Simulation summary

Crystal; Space group; System; Method; Remark; Result; measured
cubic GaAs; -; -; AM05; -; V/N 22.8 Å³ per atom; volume = 22.59 Å³/atom (diffraction)
Zn3Mg3S2Se4; Cm, #8; ε_[010] = -1%, uniaxial; HSE06; -; V/N 23.5 Å³ per atom; -
Ga2SeTe2; Imm2, #44; -; r2SCAN; doubtful; electron effective mass m* 0.16 m_e; -
ZnFr4P2; R-3m, #166; -; HSE06; -; computed band-gap energy 0.90 eV; -
TiSnS2Se2; P3m1, #156; pressure: 4 GPa; r2SCAN+rVV10; -; "lattice constant a 3.572 angstrom; unit-cell edge length c 22.75 angstrom; ρ 5.136 g cm⁻³; average distance from each atom to its closest neighbor 2.521 angstrom; minimum distance from S to its nearest neighbors 2.421 angstrom; longest S–neighbour distance in the first coordination sphere 2.542 angstrom"; -
Sc2C; R-3m, #166; -; LDA; -; V/N 16.7 Å³ per atom; -
Rb2SeCl4IBr; I4mm, #107; sheared by +1.5% between the [100] and [001] axes; HSE06; -; computed band-gap energy 2.38 eV; -
Cu3Au-type Ir3V; -; -; LDA; -; V/N 13.4 Å³ per atom; volume = 13.83 Å³/atom (diffraction)
β-Ti4Bi2O11; -; (001) plane strained biaxially by +1%; HSE06; -; V/N 12.3 Å³ per atom; unstrained Ti4Bi2O11 (C2/m): volume = 12.24 Å³/atom (diffraction)
HgSiF6; R-3, #148; -; PET-MAD-S 1.6 (machine-learned potential); -; lowest zone-center optical phonon frequency (negative if imaginary) 104.4 cm⁻¹; -
Ca2PdO4; Cmmm; -; PBEsol; -; "Voigt–Reuss–Hill shear modulus 55.16 GPa; aggregate Young's modulus Y (VRH) 140.7 GPa; Hill-averaged Poisson ratio 0.276; longitudinal sound speed in the polycrystalline material 6.506 km/s; isotropic aggregate VS 3.622 km/s"; -
pyrite-type SiP2; Pa-3, #205; -; HSE12s; -; DOS within ~0.4 eV of EF 0.080 states/eV per atom; -
La5Cu; P4/mmm; -; r2SCAN+rVV10+SOC; -; DOS within ~0.4 eV of EF 1.332 states/eV per atom; -
TaTiSb; I4/mmm, #139; -; HSE03; -; computed band-gap energy 0.00 eV; -
AlPd2Zr; Immm, #71; -; AM05; -; DOS within ~0.4 eV of EF 0.588 states/eV per atom; -
WSe3; Im-3, #204; -; HSE06; -; heat of formation -0.12 eV atom⁻¹; -
ZnNiSc2; Amm2, #38; fixed Y2NiZn cell; HSE06; without LO-TO splitting; ω_max(Γ) 204 cm⁻¹; -
Al3GaInP5; Imm2, #44; (001) plane strained biaxially by +1%; HSE06; -; computed minimum direct band gap 2.268 eV; -
beta-Ga2O3; C2/m, #12; (100) plane strained biaxially by +2.4%; r2SCAN; -; total (electronic + ionic) dielectric constant 11.8; unstrained Ga2O3 (C2/m): static permittivity = 9.93
CuLaBaSe3; Cmcm, #63; fixed BaYCuSe3 cell; PBEsol0; -; lowest zone-center optical phonon frequency (negative if imaginary) 43.88 cm⁻¹; -
CeCoGe3; I4mm; -0.5% uniaxial strain along [100]; r2SCAN; without LO-TO splitting; ω_max(Γ) 304 cm⁻¹; -
NiPt3Zr4Ge4; R3m, #160; -; HSE06; -; computed band-gap energy 1.18 eV; -
La4Se3O; Pm-3m, #221; -; r2SCAN; -; DOS within ~0.4 eV of EF 0.549 states/eV per atom; -
BiTaLi2O6; R3, #146; (0001) plane strained biaxially by +1.5%; M06-HF; -; computed minimum direct band gap 9.528 eV; -